Relaxed structures from a DFT study of B on Nb's site in LiNbO3 (R3c)

They can include metastable forms and reference structures, such as a clean host or a free molecule. Learned potentials proposed many of the starting structures, and made any amorphous part.

A periodic cell (BLi16Nb15O48), relaxed in r2SCAN with forces of up to 0.60 eV/Å left:
80
Lattice="-5.1376 -8.8986 0 -10.2753 0 0 -5.1376 -2.9662 -9.2559" pbc="T T T"
Li -12.857 -7.368 -9.207
Li -7.765 -7.403 -9.224
Nb -17.912 -10.362 -8.666
Nb -12.778 -10.362 -8.492
Nb -10.294 -5.867 -8.537
Nb -15.46 -5.841 -8.515
O -9.399 -10.72 -7.867
O -11.801 -2.831 -7.751
O -17.366 -8.85 -7.671
O -12.131 -8.785 -7.653
O -9.302 -7.284 -7.714
O -14.876 -4.206 -7.655
O -14.445 -10.555 -7.619
O -14.449 -7.186 -7.632
O -11.958 -6.055 -7.638
O -6.863 -6.086 -7.641
O -9.554 -4.378 -7.644
O -6.483 -2.67 -7.468
Li -10.152 -8.958 -7.147
B -5.026 -2.869 -7.145
Li -15.451 -8.862 -6.922
Li -12.948 -4.332 -6.892
Li -7.542 -4.284 -6.88
Nb -12.852 -7.384 -6.218
Nb -7.791 -7.356 -6.243
Nb -10.319 -2.95 -6.24
O -4.81 -2.716 -5.703
O -8.829 -8.837 -5.45
O -13.656 -3.069 -5.485
O -16.124 -10.297 -5.374
O -13.868 -8.754 -5.376
O -16.395 -7.615 -5.36
O -11.375 -4.268 -5.362
O -11.202 -7.635 -5.301
O -8.629 -6.014 -5.262
O -13.545 -5.869 -5.327
O -6.4 -4.674 -5.334
O -8.683 -3.159 -5.312
Li -7.765 -10.356 -4.734
Li -15.425 -5.925 -4.698
Li -10.408 -5.804 -4.547
Li -7.907 -1.511 -4.52
Nb -7.613 -4.507 -4.026
Nb -15.461 -8.858 -3.931
Nb -10.163 -8.782 -3.895
Nb -12.91 -4.411 -3.908
O -11.898 -9.196 -3.221
O -14.761 -7.331 -3.059
O -4.33 -4.576 -3.073
O -7.05 -2.914 -3.062
O -4.123 -1.354 -3.07
O -9.312 -1.333 -3.06
O -6.833 -9.034 -3.012
O -11.907 -5.773 -3.031
O -9.476 -4.673 -3.008
O -12.171 -2.894 -3.022
O -9.554 -7.38 -2.902
O -6.802 -5.847 -2.903
Li -12.826 -7.44 -2.373
Li -10.289 -2.928 -2.363
Li -5.165 -2.913 -2.392
Li -7.678 -7.408 -2.166
Nb -7.677 -1.532 -1.665
Nb -5.193 -5.87 -1.62
Nb -10.233 -5.765 -1.59
Nb -2.59 -1.48 -1.612
O -13.451 -8.81 -0.897
O -11.277 -7.252 -0.774
O -6.137 -7.272 -0.697
O -13.785 -6.08 -0.732
O -5.85 -4.354 -0.705
O -8.709 -2.787 -0.675
O -3.57 -2.828 -0.727
O -11.17 -1.623 -0.736
O -6.005 -1.639 -0.747
O -8.34 -8.833 -0.647
O -8.628 -6.084 -0.612
O -10.997 -4.321 -0.634
Li -15.314 -8.846 -0.375
Li -10.261 -8.828 -0.019

A periodic cell (BLi38Nb37O114, charge -2), relaxed in r2SCAN with forces of up to 0.11 eV/Å left:
190
Lattice="7.7065 10.3818 4.6279 12.8441 -1.4831 -4.6279 -5.1376 11.8649 -4.6279" pbc="T T T"
Li 7.705 10.377 -8.841
O 8.47 8.883 -7.765
O 6.03 10.467 -7.765
O 8.619 11.786 -7.764
Li 5.344 8.96 -6.862
Li 10.125 9.031 -6.869
Li 7.66 13.135 -6.862
Nb 10.258 5.95 -6.238
Nb 2.596 10.384 -6.238
Nb 10.266 14.802 -6.238
O 12.169 3.033 -5.363
O 9.296 4.563 -5.351
O 6.843 5.77 -5.36
O 11.945 5.758 -5.364
O 4.551 7.528 -5.354
O 1.584 9.02 -5.364
O 11.755 9.072 -5.354
O -0.888 10.188 -5.363
O 1.875 11.911 -5.352
O 12.131 11.937 -5.36
O 4.146 13.432 -5.36
O 6.814 14.539 -5.354
O 11.949 14.664 -5.351
O 9.59 16.361 -5.364
O 11.837 17.918 -5.363
O 9.574 7.466 -5.326
O 4.25 10.22 -5.325
O 9.295 13.453 -5.325
O 6.86 9.269 -5.184
O 9.091 10.202 -5.181
B 7.705 10.379 -5.231
O 7.167 11.668 -5.183
Li 7.699 7.501 -4.657
Li 5.216 11.827 -4.66
Li 10.206 11.813 -4.658
Li 10.284 2.947 -4.619
Li 2.61 7.441 -4.624
Li 12.799 7.435 -4.624
Li -0.019 11.864 -4.62
Li 7.71 16.262 -4.624
Li 12.854 16.328 -4.62
Nb 10.274 -0.052 -3.912
Nb 12.845 4.439 -3.926
Nb 7.721 4.454 -3.922
Nb -0.006 8.898 -3.926
Nb 5.188 8.924 -3.908
Nb 10.225 8.927 -3.91
Nb 2.567 13.327 -3.922
Nb 7.704 13.287 -3.908
Nb -2.613 13.369 -3.911
Nb 12.829 13.356 -3.922
Nb 10.279 17.799 -3.926
Nb 15.456 17.818 -3.911
O 8.55 -0.184 -3.05
O 5.832 1.54 -3.053
O 3.581 3.099 -3.061
O 6.043 4.28 -3.06
O 3.269 6.009 -3.051
O 13.517 5.993 -3.05
O 1.003 7.539 -3.05
O 13.71 8.72 -3.051
O 16.074 10.445 -3.061
O 13.819 11.988 -3.06
O 16.297 13.176 -3.054
O 3.256 14.868 -3.06
O 0.989 16.421 -3.054
O 6.141 16.408 -3.05
O 16.433 16.391 -3.051
O 3.464 17.592 -3.061
O 8.598 17.604 -3.05
O 10.956 1.532 -3.028
O 8.696 3.074 -3.045
O 13.829 3.09 -3.032
O 11.176 4.261 -3.038
O 8.402 5.978 -3.018
O 6.15 7.529 -3.037
O 11.238 7.55 -3.036
O -1.668 8.722 -3.032
O 3.49 8.736 -3.036
O 8.597 8.715 -2.958
O 0.673 10.433 -3.038
O 5.821 10.439 -2.957
O 10.954 10.457 -3.037
O -1.58 11.988 -3.028
O 3.547 11.977 -3.018
O 8.7 11.983 -2.956
O 0.884 13.175 -3.045
O 6.015 13.152 -3.037
O 11.169 13.182 -3.018
O -1.864 14.929 -3.05
O 8.391 14.852 -3.036
O 13.538 14.889 -3.044
O 11.27 16.444 -3.038
O 13.743 17.617 -3.028
O 10.956 19.325 -3.032
Li 7.702 1.47 -2.311
Li 0.004 5.938 -2.298
Li 5.145 5.932 -2.303
Li 10.283 5.918 -2.301
Li 15.403 5.929 -2.298
Li 2.555 10.379 -2.3
Li 12.838 10.384 -2.303
Li -0.007 14.838 -2.311
Li 5.136 14.821 -2.303
Li 10.283 14.841 -2.3
Li 15.425 14.83 -2.311
Li 7.712 19.269 -2.298
Li 7.707 10.378 -2.204
Nb 10.282 2.916 -1.629
Nb 0.007 2.957 -1.598
Nb 5.148 2.963 -1.607
Nb 2.575 7.428 -1.616
Nb 7.706 7.404 -1.584
Nb 12.826 7.41 -1.617
Nb 17.984 7.422 -1.597
Nb -0.045 11.88 -1.629
Nb 5.13 11.867 -1.584
Nb 10.283 11.866 -1.584
Nb 15.407 11.871 -1.608
Nb 2.564 16.3 -1.608
Nb 7.717 16.297 -1.616
Nb 12.882 16.342 -1.629
Nb 5.128 20.757 -1.598
O 4.179 1.601 -0.768
O 1.714 2.816 -0.781
O 17.252 8.972 -0.782
O 17.072 11.714 -0.768
O 1.867 17.823 -0.769
O 4.151 19.349 -0.782
O 1.91 0.05 -0.732
O 6.832 2.786 -0.74
O 4.458 4.517 -0.741
O 9.624 4.471 -0.734
O 6.715 6.034 -0.721
O 11.857 6.031 -0.737
O 1.59 6.062 -0.731
O 4.248 7.244 -0.731
O 9.386 7.217 -0.714
O 14.503 7.241 -0.732
O 7.023 8.947 -0.698
O 1.866 8.958 -0.737
O 12.151 8.952 -0.731
O 4.127 10.507 -0.714
O 9.289 10.504 -0.697
O 14.407 10.497 -0.742
O 19.549 10.524 -0.732
O 1.631 11.673 -0.733
O 6.807 11.689 -0.697
O 11.965 11.694 -0.721
O 4.439 13.411 -0.721
O 9.607 13.416 -0.714
O 14.72 13.419 -0.741
O 1.567 14.933 -0.74
O 6.72 14.942 -0.731
O 11.863 14.995 -0.733
O 4.254 16.124 -0.741
O 9.396 16.148 -0.737
O 7.026 17.835 -0.731
O 1.66 20.564 -0.731
Li 7.724 4.432 0.007
Li 2.589 4.453 0.004
Li 5.127 8.9 0.026
Li 10.278 8.886 0.025
Li 15.397 8.909 0.003
Li 2.547 13.338 0.007
Li 7.715 13.354 0.026
Li 12.848 13.369 0.008
Li 5.135 17.775 0.004
Nb 5.129 5.924 0.713
Nb 10.284 5.911 0.705
Nb 2.548 10.379 0.705
Nb 7.706 10.379 0.735
Nb 12.851 10.374 0.712
Nb 5.137 14.837 0.712
Nb 10.286 14.846 0.705
O 3.458 5.766 1.583
O 5.814 7.472 1.579
O 10.968 7.452 1.572
O 3.541 9.017 1.572
O 8.696 9.003 1.59
O 13.825 9.007 1.583
O 6.02 10.21 1.591
O 11.169 10.193 1.579
O 8.403 11.924 1.591
O 6.136 13.472 1.579
O 8.61 14.668 1.573
O 5.836 16.364 1.583
Li 7.702 7.389 2.331
Li 5.119 11.878 2.331
Li 10.298 11.871 2.331

A periodic cell (BLi38Nb37O114), relaxed in r2SCAN:
190
Lattice="7.7065 10.3818 4.6279 12.8441 -1.4831 -4.6279 -5.1376 11.8649 -4.6279" pbc="T T T"
Li 7.797 10.466 -9.109
O 8.599 11.886 -7.946
O 8.116 9.035 -7.393
O 6.176 10.462 -7.446
Li 10.196 8.905 -7.02
Li 5.008 8.809 -6.893
Li 7.714 13.181 -6.881
B 7.184 9.824 -6.488
Nb 10.274 5.953 -6.245
Nb 2.521 10.386 -6.241
Nb 10.287 14.822 -6.241
O 7.985 10.815 -5.726
O 6.521 8.949 -5.547
O 12.164 3.028 -5.367
O 9.281 4.596 -5.368
O 6.799 5.756 -5.363
O 4.372 7.416 -5.372
O 9.569 7.566 -5.393
O 1.534 9.015 -5.366
O 11.702 9.086 -5.366
O -0.904 10.211 -5.367
O 1.851 11.934 -5.373
O 7.073 11.903 -5.356
O 12.13 11.946 -5.365
O 4.136 13.453 -5.362
O 6.798 14.609 -5.354
O 11.954 14.669 -5.35
O 9.59 16.387 -5.375
O 11.924 5.795 -5.345
O 4.166 10.208 -5.339
O 9.299 13.479 -5.346
O 11.859 17.919 -5.35
Li 7.661 7.498 -4.721
Li 5.156 11.804 -4.661
Li 10.276 2.945 -4.618
Li 2.542 7.419 -4.617
Li 12.888 7.413 -4.638
Li -0.029 11.873 -4.634
Li 7.707 16.284 -4.615
Li 12.843 16.306 -4.612
Li 10.281 11.971 -4.55
Nb 5.172 8.896 -4.002
Nb 12.859 4.432 -3.923
Nb 7.707 4.458 -3.929
Nb 10.316 8.75 -3.864
Nb -0.02 8.896 -3.932
Nb 7.698 13.335 -3.927
Nb 12.852 13.338 -3.91
Nb -2.574 13.417 -3.949
Nb 2.555 13.354 -3.931
Nb 10.265 17.76 -3.911
Nb 15.353 17.85 -3.875
Nb 10.35 -0.08 -3.84
O 5.826 1.543 -3.081
O 3.57 3.081 -3.075
O 8.704 3.088 -3.053
O 6.033 4.284 -3.063
O 0.97 7.537 -3.053
O 6.144 7.532 -3.091
O -1.713 8.734 -3.063
O 3.468 8.687 -3.085
O 8.569 8.739 -3.113
O 13.699 8.692 -3.065
O 5.794 10.426 -3.067
O 10.884 10.423 -3.138
O 8.702 11.969 -3.069
O 0.864 13.172 -3.052
O 6.01 13.158 -3.062
O 11.161 13.156 -3.051
O -1.848 14.96 -3.062
O 13.67 17.587 -3.074
O 8.63 -0.207 -3.036
O 10.953 1.515 -3.033
O 13.837 3.095 -3.041
O 11.176 4.249 -3.041
O 3.24 5.962 -3.041
O 8.412 5.985 -3.048
O 13.521 5.99 -3.035
O 11.241 7.44 -2.985
O 0.646 10.435 -3.036
O 16.088 10.436 -3.043
O -1.643 11.99 -3.02
O 3.531 11.989 -3.042
O 13.833 11.98 -3.042
O 16.306 13.161 -3.03
O 3.234 14.887 -3.042
O 8.383 14.886 -3.038
O 13.529 14.879 -3.037
O 6.112 16.424 -3.043
O 11.246 16.394 -3.048
O 0.996 16.454 -3.044
O 16.369 16.497 -3.02
O 3.458 17.626 -3.03
O 8.584 17.612 -3.044
O 10.924 19.315 -3.033
Li 7.689 10.375 -2.384
Li 7.714 1.476 -2.334
Li -0.002 5.929 -2.307
Li 5.136 5.939 -2.324
Li 15.421 5.927 -2.305
Li 2.557 10.364 -2.332
Li 12.825 10.374 -2.336
Li 5.121 14.822 -2.306
Li 10.254 14.804 -2.307
Li 15.406 14.833 -2.3
Li 0.003 14.861 -2.311
Li 7.688 19.274 -2.307
Li 10.26 5.858 -2.249
Nb 0.011 2.957 -1.602
Nb 5.142 2.975 -1.627
Nb 10.267 2.951 -1.615
Nb 2.589 7.437 -1.642
Nb 7.7 7.417 -1.635
Nb 12.895 7.388 -1.567
Nb 17.987 7.411 -1.598
Nb 10.254 11.844 -1.622
Nb 15.444 11.848 -1.579
Nb -0.056 11.896 -1.64
Nb 5.124 11.865 -1.623
Nb 2.557 16.332 -1.594
Nb 7.694 16.304 -1.608
Nb 12.815 16.278 -1.593
Nb 5.125 20.787 -1.608
O 1.903 0.093 -0.77
O 4.175 1.604 -0.783
O 1.736 2.859 -0.85
O 12.153 8.938 -0.751
O 7.015 8.959 -0.754
O 11.947 11.653 -0.777
O 6.82 2.795 -0.747
O 4.468 4.523 -0.745
O 9.597 4.498 -0.729
O 11.872 6.04 -0.703
O 1.563 6.085 -0.746
O 6.72 6.064 -0.745
O 9.378 7.233 -0.743
O 4.25 7.251 -0.738
O 14.554 7.255 -0.712
O 17.333 8.944 -0.676
O 1.89 8.966 -0.748
O 4.117 10.514 -0.736
O 9.277 10.483 -0.737
O 14.423 10.486 -0.733
O 19.556 10.498 -0.701
O 17.085 11.645 -0.677
O 1.602 11.675 -0.721
O 6.797 11.682 -0.745
O 4.447 13.405 -0.729
O 9.572 13.374 -0.742
O 14.742 13.4 -0.732
O 6.696 14.946 -0.726
O 11.832 14.905 -0.743
O 1.567 14.954 -0.733
O 4.229 16.145 -0.717
O 9.369 16.124 -0.73
O 6.998 17.846 -0.734
O 1.893 17.876 -0.703
O 1.68 20.625 -0.687
O 4.118 19.484 -0.639
Li 2.588 4.489 -0.025
Li 7.7 4.451 0.008
Li 5.129 8.914 0
Li 10.273 8.888 0.013
Li 15.442 8.909 0.039
Li 2.55 13.34 0.012
Li 7.689 13.338 0.013
Li 12.843 13.327 -0.012
Li 5.104 17.823 0.014
Nb 5.134 5.945 0.701
Nb 10.27 5.931 0.712
Nb 2.552 10.386 0.703
Nb 7.689 10.371 0.695
Nb 12.837 10.386 0.685
Nb 5.131 14.827 0.711
Nb 10.257 14.817 0.702
O 3.464 5.786 1.574
O 5.83 7.484 1.593
O 10.94 7.471 1.595
O 3.547 9.039 1.603
O 8.683 9.014 1.584
O 13.818 9.017 1.567
O 6.016 10.202 1.58
O 11.16 10.202 1.558
O 8.364 11.917 1.569
O 6.117 13.475 1.598
O 8.571 14.646 1.556
O 5.791 16.392 1.598
Li 7.704 7.422 2.343
Li 10.274 11.869 2.309
Li 5.142 11.862 2.365

A periodic cell (BLi38Nb37O114, charge +2, atomic moments summing to 1.7 μB), relaxed in r2SCAN with forces of up to 0.10 eV/Å left:
190
Lattice="7.7065 10.3818 4.6279 12.8441 -1.4831 -4.6279 -5.1376 11.8649 -4.6279" pbc="T T T"
O 8.284 9.14 -7.779
B 7.697 10.39 -7.769
O 6.324 10.517 -7.766
O 8.485 11.529 -7.789
Li 7.801 13.3 -7.114
Li 10.17 8.87 -7.031
Li 5.337 9.019 -6.871
Nb 10.284 5.966 -6.236
Nb 2.592 10.359 -6.208
Nb 10.24 14.824 -6.231
O 12.136 3.049 -5.368
O 9.268 4.62 -5.361
O 9.586 7.577 -5.391
O -0.87 10.23 -5.353
O 1.904 11.927 -5.36
O 12.151 11.925 -5.356
O 9.181 13.395 -5.395
O 4.14 13.47 -5.357
O 11.91 14.611 -5.355
O 11.836 17.878 -5.355
O 6.801 5.736 -5.337
O 11.916 5.814 -5.315
O 4.37 7.408 -5.303
O 6.573 8.817 -5.311
O 1.564 9.027 -5.34
O 11.768 9.067 -5.331
O 4.242 10.219 -5.317
O 9.149 10.424 -5.306
O 6.825 14.542 -5.34
O 9.571 16.332 -5.323
O 7.931 10.679 -5.242
Li 7.721 7.425 -4.676
Li 10.284 3.039 -4.63
Li 2.564 7.449 -4.56
Li 12.896 7.426 -4.62
Li 0.039 11.848 -4.631
Li 12.805 16.273 -4.61
Li 7.685 16.354 -4.617
Li 4.946 11.853 -4.48
Li 10.352 12.004 -4.52
Nb 10.281 0.051 -3.997
Nb 5.28 8.873 -3.971
Nb -2.528 13.303 -3.998
Nb 15.332 17.794 -3.979
Nb 7.712 4.445 -3.913
Nb 12.89 4.467 -3.946
Nb -0.003 8.917 -3.893
Nb 2.536 13.36 -3.922
Nb 12.871 13.354 -3.908
Nb 10.31 17.794 -3.872
Nb 10.319 8.761 -3.845
Nb 7.803 13.486 -3.845
O 8.726 3.071 -3.056
O 13.843 3.078 -3.061
O 8.596 8.705 -3.056
O 10.912 10.419 -3.098
O 5.832 10.462 -3.052
O 8.701 12.004 -3.06
O 6.07 13.117 -3.146
O 11.172 13.156 -3.054
O 8.686 -0.22 -3.033
O 5.83 1.53 -3.042
O 11.02 1.485 -3.011
O 3.559 3.052 -3.035
O 11.199 4.232 -3.04
O 6.034 4.256 -3.025
O 3.244 5.932 -2.99
O 8.412 5.964 -3.022
O 13.546 5.993 -3.015
O 0.955 7.541 -3.032
O 11.264 7.451 -2.975
O 3.435 8.648 -3.04
O 13.728 8.705 -3.04
O -1.697 8.758 -3.038
O 16.116 10.443 -3.048
O 0.678 10.46 -3.02
O -1.642 11.955 -3.016
O 3.554 12.008 -3.041
O 13.842 11.975 -3.024
O 0.861 13.165 -3.045
O 16.311 13.174 -3.049
O -1.975 14.805 -3.014
O 3.242 14.898 -3.036
O 8.482 14.936 -2.967
O 13.535 14.888 -3.046
O 0.976 16.415 -3.01
O 6.165 16.432 -3.05
O 11.281 16.397 -3.038
O 16.377 16.551 -3.023
O 3.463 17.617 -3.029
O 8.619 17.633 -3.01
O 13.712 17.632 -3.033
O 11.006 19.313 -2.998
O 6.114 7.479 -2.946
Li 7.717 10.383 -2.353
Li 7.725 1.462 -2.302
Li 5.125 5.922 -2.279
Li 10.288 5.856 -2.254
Li 15.429 5.906 -2.307
Li 0.022 5.95 -2.303
Li 2.596 10.354 -2.345
Li 12.828 10.364 -2.317
Li -0.036 14.822 -2.28
Li 5.156 14.816 -2.337
Li 15.414 14.861 -2.291
Li 7.736 19.31 -2.305
Li 10.346 14.822 -2.238
Nb 10.294 2.945 -1.623
Nb 0.005 3.021 -1.633
Nb 5.14 2.966 -1.627
Nb 7.686 7.378 -1.603
Nb 12.908 7.387 -1.557
Nb 17.924 7.393 -1.624
Nb 2.619 7.485 -1.647
Nb -0.015 11.867 -1.593
Nb 5.148 11.861 -1.618
Nb 10.288 11.851 -1.613
Nb 15.41 11.862 -1.62
Nb 2.566 16.3 -1.61
Nb 12.826 16.335 -1.57
Nb 7.704 16.391 -1.551
Nb 5.175 20.723 -1.624
O 1.898 0.065 -0.819
O 9.298 10.47 -0.755
O 19.532 10.512 -0.824
O 11.969 11.663 -0.759
O 4.488 13.439 -0.773
O 1.663 20.572 -0.802
O 4.138 1.58 -0.707
O 1.644 2.799 -0.707
O 6.805 2.784 -0.726
O 4.448 4.475 -0.716
O 9.637 4.481 -0.715
O 6.729 6.021 -0.681
O 11.884 6.046 -0.701
O 1.528 6.094 -0.749
O 4.232 7.202 -0.689
O 9.385 7.207 -0.716
O 14.57 7.23 -0.691
O 7.015 8.941 -0.738
O 12.187 8.943 -0.74
O 17.295 8.926 -0.708
O 1.892 8.989 -0.721
O 4.159 10.523 -0.72
O 14.457 10.497 -0.727
O 1.649 11.697 -0.699
O 6.833 11.71 -0.749
O 17.114 11.696 -0.707
O 9.594 13.377 -0.733
O 14.748 13.394 -0.722
O 1.577 14.946 -0.717
O 11.841 14.924 -0.73
O 6.715 14.989 -0.738
O 4.229 16.169 -0.719
O 9.37 16.157 -0.677
O 1.87 17.866 -0.706
O 6.983 17.904 -0.707
O 4.149 19.423 -0.709
Li 7.721 4.434 0.016
Li 2.531 4.478 -0.018
Li 5.136 8.875 -0.002
Li 10.3 8.881 -0.005
Li 15.433 8.901 0.05
Li 2.597 13.348 -0.002
Li 12.85 13.329 -0.013
Li 7.705 13.372 -0.002
Li 5.112 17.836 0.037
Nb 7.71 10.371 0.627
Nb 5.127 5.905 0.721
Nb 10.27 5.923 0.713
Nb 2.555 10.391 0.707
Nb 12.864 10.367 0.702
Nb 10.295 14.819 0.71
Nb 5.137 14.856 0.696
O 6.132 13.495 1.547
O 3.444 5.693 1.615
O 5.798 7.448 1.583
O 10.969 7.473 1.581
O 3.561 9.014 1.576
O 8.68 9.049 1.611
O 13.882 9.02 1.572
O 6.074 10.187 1.612
O 11.187 10.183 1.554
O 8.364 11.869 1.619
O 8.589 14.626 1.561
O 5.789 16.418 1.599
Li 7.685 7.429 2.272
Li 10.265 11.813 2.26
Li 5.177 11.872 2.257
Li 7.703 10.386 3.42

A periodic cell (BLi38Nb37O114, charge +4), relaxed in r2SCAN with forces of up to 0.14 eV/Å left:
190
Lattice="7.7065 10.3818 4.6279 12.8441 -1.4831 -4.6279 -5.1376 11.8649 -4.6279" pbc="T T T"
O 8.312 9.156 -7.788
B 7.717 10.399 -7.784
O 6.337 10.509 -7.764
O 8.497 11.534 -7.737
Li 10.214 8.868 -7.077
Li 7.77 13.306 -7.057
Li 5.145 9.013 -7.03
Nb 10.277 5.988 -6.234
Nb 2.543 10.372 -6.242
Nb 10.238 14.828 -6.233
O 12.12 3.059 -5.359
O 9.27 4.641 -5.36
O 9.578 7.625 -5.406
O 11.731 9.095 -5.355
O -0.871 10.223 -5.359
O 4.258 10.169 -5.375
O 1.897 11.918 -5.361
O 9.203 13.393 -5.404
O 4.119 13.456 -5.355
O 6.813 14.522 -5.356
O 11.908 14.635 -5.358
O 11.838 17.885 -5.363
O 6.82 5.774 -5.348
O 11.922 5.806 -5.326
O 4.513 7.528 -5.348
O 1.578 9.014 -5.342
O 6.884 9.161 -5.302
O 12.15 11.952 -5.346
O 9.56 16.339 -5.33
O 7.596 10.267 -5.191
O 6.887 11.343 -5.112
Li 7.668 16.32 -4.656
Li 10.258 3.026 -4.638
Li 2.516 7.376 -4.634
Li 7.782 7.364 -4.573
Li 12.891 7.421 -4.625
Li 0.02 11.858 -4.633
Li 12.799 16.295 -4.644
Li 4.928 11.832 -4.544
Li 10.361 12.039 -4.496
Nb 10.278 0.058 -4.003
Nb -2.535 13.323 -4.004
Nb 15.351 17.807 -3.998
Nb 7.704 4.44 -3.919
Nb 12.816 4.45 -3.895
Nb 0.003 8.926 -3.9
Nb 4.961 8.882 -3.894
Nb 2.528 13.375 -3.918
Nb 7.782 13.44 -3.874
Nb 12.868 13.376 -3.919
Nb 10.284 17.789 -3.894
Nb 10.352 8.764 -3.848
O 5.813 1.544 -3.053
O 8.715 3.078 -3.052
O 3.231 6.021 -3.051
O 8.387 6 -3.055
O 6.132 7.591 -3.116
O 8.604 8.739 -3.096
O 13.716 8.704 -3.053
O 5.819 10.438 -3.11
O 10.904 10.446 -3.146
O 3.539 12.005 -3.053
O 8.719 11.966 -3.109
O 6.052 13.129 -3.12
O 6.15 16.433 -3.051
O 8.692 -0.221 -3.031
O 10.999 1.502 -3.02
O 3.552 3.089 -3.047
O 13.804 3.081 -3.035
O 6.029 4.274 -3.035
O 11.152 4.255 -3.015
O 13.529 5.979 -3.018
O 11.265 7.439 -2.982
O 0.968 7.544 -3.023
O -1.684 8.753 -3.045
O 3.371 8.771 -2.985
O 16.096 10.448 -3.047
O 0.662 10.465 -3.018
O -1.641 11.973 -3.028
O 13.842 12.005 -3.035
O 0.848 13.177 -3.046
O 11.181 13.188 -3.048
O 16.306 13.183 -3.048
O -1.976 14.835 -3.036
O 3.233 14.9 -3.032
O 8.448 14.898 -2.99
O 13.543 14.937 -3.05
O 11.292 16.438 -3.03
O 0.983 16.451 -3.048
O 16.385 16.568 -3.027
O 3.453 17.632 -3.044
O 8.605 17.626 -3.018
O 13.745 17.713 -3.008
O 10.971 19.327 -3.033
Li 7.707 1.465 -2.312
Li 5.12 5.949 -2.321
Li 15.414 5.903 -2.312
Li -0.039 5.952 -2.31
Li 2.519 10.436 -2.254
Li 7.716 10.387 -2.316
Li 12.83 10.379 -2.336
Li 5.148 14.837 -2.333
Li -0.034 14.856 -2.307
Li 10.323 14.853 -2.254
Li 15.438 14.867 -2.309
Li 7.714 19.297 -2.316
Li 10.253 5.869 -2.241
Nb 10.26 2.933 -1.604
Nb -0.011 3.03 -1.63
Nb 5.132 2.981 -1.63
Nb 2.511 7.386 -1.565
Nb 7.698 7.416 -1.627
Nb 12.902 7.393 -1.56
Nb 17.923 7.393 -1.635
Nb -0.031 11.902 -1.605
Nb 5.124 11.905 -1.626
Nb 10.279 11.866 -1.624
Nb 15.404 11.873 -1.624
Nb 2.568 16.329 -1.623
Nb 12.868 16.319 -1.61
Nb 7.688 16.374 -1.575
Nb 5.173 20.746 -1.633
O 1.89 0.081 -0.818
O 6.684 6.073 -0.763
O 6.995 8.973 -0.784
O 9.289 10.488 -0.773
O 19.537 10.514 -0.816
O 6.818 11.716 -0.781
O 11.962 11.662 -0.774
O 4.457 13.44 -0.76
O 1.669 20.579 -0.823
O 4.128 1.596 -0.713
O 1.63 2.802 -0.708
O 6.796 2.787 -0.73
O 4.433 4.492 -0.734
O 9.618 4.482 -0.713
O 1.533 6.024 -0.712
O 11.863 6.054 -0.704
O 4.211 7.227 -0.74
O 9.362 7.23 -0.732
O 14.568 7.234 -0.709
O 12.179 8.947 -0.746
O 17.307 8.932 -0.713
O 1.869 8.955 -0.709
O 4.14 10.532 -0.748
O 14.451 10.51 -0.732
O 1.631 11.685 -0.717
O 17.107 11.698 -0.708
O 9.605 13.396 -0.731
O 14.745 13.418 -0.73
O 1.564 14.982 -0.729
O 6.697 14.985 -0.738
O 11.858 14.991 -0.717
O 9.37 16.139 -0.72
O 4.224 16.178 -0.725
O 1.865 17.886 -0.704
O 6.998 17.892 -0.71
O 4.155 19.439 -0.718
Li 2.536 4.438 0.025
Li 7.694 4.466 -0.008
Li 5.12 8.891 -0.018
Li 10.288 8.9 -0.005
Li 15.44 8.896 0.025
Li 12.839 13.345 -0.011
Li 2.569 13.363 -0.004
Li 7.691 13.376 -0.009
Li 5.122 17.846 0.027
Nb 7.694 10.392 0.616
Nb 5.108 5.925 0.696
Nb 10.272 5.927 0.71
Nb 2.553 10.394 0.706
Nb 12.852 10.385 0.686
Nb 10.272 14.845 0.708
Nb 5.132 14.876 0.704
O 5.787 7.471 1.547
O 11.182 10.197 1.548
O 3.433 5.705 1.594
O 10.955 7.483 1.573
O 3.557 9.024 1.568
O 13.874 9.029 1.576
O 8.675 9.076 1.598
O 6.068 10.204 1.597
O 8.347 11.898 1.599
O 6.123 13.51 1.554
O 8.586 14.663 1.575
O 5.775 16.433 1.604
Li 7.671 7.461 2.252
Li 10.252 11.833 2.252
Li 5.17 11.877 2.259
Li 7.698 10.389 3.394
